Formula, Symmetry, System, Theory, Remark, Result, experiment
KSc2Hf2N5, R-3m, -, DFT (r2SCAN), -, density ρ 7.19 g/cm^3; energy relative to competing phases -3 meV per atom; energy of cohesion 6.40 eV atom⁻¹, -
MgCoCrO4, P4_122, -, DFT (r2SCAN), -, E_form -2.23 eV atom⁻¹, -
NiPtSn, P6_3/mmc, "(11-20)-oriented surface, nonmagnetic calculation", DFT (r2SCAN), -, work function φ 4.75 eV, -
CaCoSi, P4/nmm, -, r²SCAN+rVV10, -, V/N 18.7 A^3/atom, -
ordered Na0.5Li1.5S, P2_1/m, -, hybrid DFT (HSE06), -, computed bandgap 4.68 eV, -
CaZnPbAs2, P-3m1, -, hybrid DFT (HSE06), -, computed minimum direct band gap 0.50 eV, -
Zr22TaNbO24N16, Pm, -, r²SCANh, -, magnetic moment 0.00 Bohr magnetons per atom, -
K2Sn2O3, I2_13, start: r²SCAN, G₀W₀@r²SCAN, -, "min. Eg^dir (G0W0, r2SCAN start) 2.53 eV; minimum direct gap minus fundamental gap from G0W0 on top of r2SCAN 0.05 eV", -
W3B4, P-4m2, (110) surface, DFT (r2SCAN), -, specific surface energy 1.56 J m-2, -
Ni6RuPt5, Pmmm, -, DFT (r2SCAN), -, V/N 13.1 A^3/atom, -
In3Ta2S4, R-3m, -, vdW-DF3-opt2, -, magnetic moment 0.00 Bohr magnetons per atom, -
TiWO4, P21/c, (111) surface, DFT (r2SCAN), -, specific surface energy 1.05 J m-2, -
Rb8Ce2GdTaS12, C2, -, hybrid DFT (HSE06), -, computed minimum direct band gap 2.06 eV, -
LaNiC2, Amm2, -, optB86b-vdW, -, V/N 13.8 A^3/atom, -
Mg7NiMo16O32, Cmm2, -, r²SCAN+U, -, rigidity modulus 36 GPa; Young's modulus 99 GPa, -
1T-TiS2, P-3m1, (0001)-oriented surface, r²SCAN+D4, -, specific surface energy 0.15 J m-2, -
Li2PrAlO4, I-42m, interstitial H, DFT (r2SCAN), 4f moments left out, binding energy of a single interstitial H atom -2.64 eV; V(host + one H atom) − V(host) 2.6 Å³; change in total magnetic moment of the cell on adding one H atom 1 μ_B, -
KMgBO3, P2_13, -, "a hybrid's calculation of manganese's light (HSE06 ΔSCF on r²SCAN+U's structure, scaled to measurement)", -, Mn²⁺ photoluminescence (PL) energy 1.95 eV, -
ordered Mg0.5Zn0.5S, Pna2_1, -, DFT (r2SCAN), -, density ρ 3.02 g/cm^3; energy relative to competing phases 23 meV per atom; energy of cohesion 3.58 eV atom⁻¹, -
palmierite-type Sr3(PO4)2, -, -, DFT (r2SCAN), -, V/N 12.8 A^3/atom, volume 12.76 Å³/atom (diffraction)
Ag2SiSe3, Imm2, (110) surface, DFT (r2SCAN), -, specific surface energy 0.20 J m-2, -
KCu4Sn2, R-3m, -, r²SCAN+rVV10, -, density ρ 6.15 g/cm^3; energy relative to competing phases 60 meV per atom; energy of cohesion 3.54 eV atom⁻¹; DOS at the Fermi level 0.25 per eV per atom, -
NaY3Sc4Si3Te, P4/nmm, -, DFT (r2SCAN), -, E_form -0.72 eV atom⁻¹, -
BaAl3, Cmcm, (010)-oriented surface, DFT (r2SCAN), -, specific surface energy 0.83 J m-2, -